Computed values

Task: estimate the DFT-r2SCAN result for PtSi2 (No. 58).
Answer: unit-cell edge length a 5.624 Å, b-axis lattice constant 6.045 Å, cell length c 2.822 Å, ρ 8.699 g/cm^3 and mean nearest-neighbour distance 2.392 Å

Task: estimate the DFT-HSE06 result for Ba3CaO9Ta2 (No. 164).
Answer: unit-cell edge length a 5.901 Å, cell length c 7.297 Å, ρ 7.230 g/cm^3 and mean nearest-neighbour distance 2.177 Å
When Ba3CaO9Ta2 (P-3m1) is measured, a = 5.903, c = 7.274 Å (powder, time-of-flight neutron diffraction).

Task: estimate the DFT-r2SCAN result for trigonal LiNbO3 (biaxial ε∥ = -1%, (0001) plane).
Answer: unit-cell edge length a 5.086 Å, cell length c 13.97 Å, ρ 4.708 g/cm^3, mean nearest-neighbour distance 1.905 Å, smallest first-neighbour distance of lithium 2.022 Å and distance from Li to its farthest first-shell neighbor 2.227 Å
Experimentally, unstrained LiNbO3 (R3c) has a = 5.151, c = 13.874 Å (293 K, diffraction) and a density of 4.64 g/cm³ (298 K).

Task: estimate the DFT-r2SCAN result for Pt2RhZn (No. 123).
Answer: unit-cell edge length a 3.831 Å, cell length c 3.926 Å, ρ 16.10 g/cm^3 and mean nearest-neighbour distance 2.709 Å

Task: estimate the DFT-r2SCAN result for ordered Cd0.25Zn0.25Hg0.5S0.25Te0.75 (No. 38).
Answer: unit-cell edge length a 4.442 Å, b-axis lattice constant 8.896 Å, cell length c 12.58 Å, ρ 6.639 g/cm^3, mean nearest-neighbour distance 2.614 Å and smallest first-neighbour distance of tellurium 2.616 Å

Q: What does DFT-r2SCAN give for ordered RbAuSe1.5S0.5 (No. 38)?
A: The unit-cell edge length a is 3.675 Å, the b-axis lattice constant is 11.17 Å, the cell length c is 11.38 Å, the ρ is 5.925 g/cm^3 and the mean nearest-neighbour distance is 2.712 Å.

Q: What does DFT-r2SCAN give for In3Pt2 (No. 12)?
A: The unit-cell edge length a is 7.921 Å, the b-axis lattice constant is 4.568 Å, the cell length c is 5.561 Å, the ρ is 12.12 g/cm^3, the mean nearest-neighbour distance is 2.730 Å and the avg. distance from Pt to its 7 NNs is 2.798 Å.

Q: What does DFT-r2SCAN give for Zr3In2Al (P4/mmm)?
A: The unit-cell edge length a is 3.113 Å, the cell length c is 13.03 Å, the ρ is 6.974 g/cm^3 and the mean nearest-neighbour distance is 3.041 Å.

Q: What does DFT-PBEsol give for CdMg4O6Zn (No. 12)?
A: The unit-cell edge length a is 15.88 Å, the b-axis lattice constant is 3.042 Å, the cell length c is 5.288 Å, the ρ is 5.109 g/cm^3, the mean nearest-neighbour distance is 2.114 Å and the β (conventional cell) is 109.3 °.

Task: estimate the DFT-HSE06 result for AlNbO4 (No. 65) (under uniaxial strain of +1.5% in the [100] direction).
Answer: unit-cell edge length a 6.452 Å, b-axis lattice constant 6.490 Å, cell length c 2.969 Å, ρ 4.912 g/cm^3, mean nearest-neighbour distance 1.948 Å and smallest first-neighbour distance of niobium 1.972 Å

Task: estimate the DFT-HSE06 result for MoN3Y (No. 26).
Answer: unit-cell edge length a 3.524 Å, b-axis lattice constant 5.932 Å, cell length c 6.157 Å, ρ 5.854 g/cm^3 and mean nearest-neighbour distance 1.918 Å

Q: What does DFT-r2SCAN give for Ge2PdPt7 (No. 8)?
A: The unit-cell edge length a is 7.928 Å, the b-axis lattice constant is 7.798 Å, the cell length c is 5.564 Å, the ρ is 16.72 g/cm^3, the mean nearest-neighbour distance is 2.501 Å and the β (conventional cell) is 111.0 °.

Q: What does DFT-r2SCAN give for PtPd5As (P4/mmm)?
A: The unit-cell edge length a is 3.954 Å, the cell length c is 7.004 Å, the ρ is 12.16 g/cm^3 and the mean nearest-neighbour distance is 2.567 Å.

Q: What does DFT-PBEsol give for CsCuNa2O2 (No. 139)?
A: The unit-cell edge length a is 4.627 Å, the ρ is 4.342 g/cm^3 and the mean nearest-neighbour distance is 2.217 Å.

Task: estimate the DFT-r2SCAN result for SnZn2Zr3 (No. 123).
Answer: unit-cell edge length a 3.120 Å, cell length c 12.10 Å, ρ 7.376 g/cm^3, mean nearest-neighbour distance 2.922 Å and avg. distance from Sn to its 12 NNs 3.170 Å

Task: estimate the DFT-r2SCAN result for magnetite (Fe3O4) (Fd-3m) (at 20 GPa).
Answer: unit-cell edge length a 8.218 Å, ρ 5.542 g/cm^3, mean nearest-neighbour distance 1.906 Å, smallest first-neighbour distance of oxygen 1.866 Å, distance from O to its farthest first-shell neighbor 2.006 Å and relative change in volume ΔV/V0 -8.034 %
Experiment gives Fe3O4 (cubic, Fd-3m) at ambient pressure a density of 5.18 g/cm³ (293 K). Experiment gives Fe3O4 (spinel, Fd-3m) at ambient pressure a = 8.394 Å.

Q: What does DFT-r2SCAN give for Sc6CuAuIn4 (I4/mmm) (+1.5% biaxial strain in the (001) plane)?
A: The unit-cell edge length a is 4.788 Å, the cell length c is 22.18 Å, the ρ is 6.463 g/cm^3, the mean nearest-neighbour distance is 2.986 Å, the smallest first-neighbour distance of scandium is 2.879 Å and the distance from Sc to its farthest first-shell neighbor is 3.386 Å.

Task: estimate the DFT-HSE06 result for ordered ZrTa0.5Nb2.5S6 (No. 1).
Answer: unit-cell edge length a 7.816 Å, b-axis lattice constant 7.817 Å, cell length c 7.821 Å, ρ 4.745 g/cm^3, mean nearest-neighbour distance 2.433 Å and avg. distance from Zr to its 6 NNs 2.520 Å

Q: What does DFT-PBEsol give for GdMgPt2Sc2 (No. 12)?
A: The unit-cell edge length a is 8.101 Å, the b-axis lattice constant is 4.686 Å, the cell length c is 6.326 Å, the ρ is 9.149 g/cm^3, the mean nearest-neighbour distance is 2.819 Å and the avg. distance from Gd to its 14 NNs is 3.243 Å.

Q: What does DFT-r2SCAN give for Cl5F3Pd2 (No. 8) (biaxial ε∥ = -1.2%, (001) plane)?
A: The unit-cell edge length a is 9.467 Å, the b-axis lattice constant is 7.630 Å, the cell length c is 7.043 Å, the ρ is 3.891 g/cm^3, the mean nearest-neighbour distance is 2.111 Å and the smallest first-neighbour distance of palladium is 1.868 Å.

Q: What does DFT-r2SCAN give for HISTl2 (No. 99)?
A: The unit-cell edge length a is 5.956 Å, the cell length c is 4.231 Å, the ρ is 6.293 g/cm^3 and the mean nearest-neighbour distance is 2.512 Å.

Task: estimate the DFT-HSE06 result for BiInO8Ta2 (No. 2).
Answer: unit-cell edge length a 5.361 Å, b-axis lattice constant 7.603 Å, cell length c 7.637 Å, ρ 8.842 g/cm^3, mean nearest-neighbour distance 1.978 Å and smallest first-neighbour distance of bismuth 2.201 Å

Q: What does DFT-r2SCAN give for HfMnAu4 (C2/m)?
A: The unit-cell edge length a is 9.350 Å, the b-axis lattice constant is 3.519 Å, the cell length c is 6.933 Å, the ρ is 15.97 g/cm^3, the mean nearest-neighbour distance is 2.835 Å and the β (conventional cell) is 111.4 °.

Task: estimate the DFT-r2SCAN result for PPdSr (No. 187).
Answer: unit-cell edge length a 4.134 Å, cell length c 4.468 Å, ρ 5.650 g/cm^3 and mean nearest-neighbour distance 2.681 Å